monoclinic Se (P21/c): theory against experiment

Density
- calculated, r2SCAN+D3(BJ): 4.304 g/cm³
- expt.: 4.8 g/cm³ (β)

Band gap
- calculated, DFT-r2SCAN: 1.49 eV
- calculated, r2SCAN+rVV10: 1.48 eV
- calculated, rev-vdW-DF2: 0.98 eV
- calculated, HSE06@PBE: 1.98 eV
- calculated, PBE0@PBE: 2.66 eV
- calculated, r2SCAN+D3(BJ): 1.49 eV
- calculated, PBEsol+D3(BJ): 1.18 eV
- calculated, DFT (LDA): 1.11 eV
- expt.: 1.74 eV (β)
- expt.: 2.2 eV (optical gap, 300 K, optical transmission)
- expt.: 2.25 eV (optical gap, optical absorption edge)

Volume
- calculated, MACE-MPA-0+D3(BJ) (machine-learned potential): 31.33 Å³/atom
- calculated, rev-vdW-DF2: 29.43 Å³/atom
- calculated, PET-OMat-S+D3(BJ) (machine-learned potential): 29.57 Å³/atom
- calculated, DFT (LDA): 27.27 Å³/atom
- calculated, r2SCAN+D3(BJ): 30.47 Å³/atom
- expt.: 28.47 Å³/atom (173 K, diffraction)
- expt.: 30.13 Å³/atom (diffraction)
- expt.: 29.25 Å³/atom (150 K, diffraction)
- expt.: 30.28 Å³/atom (diffraction)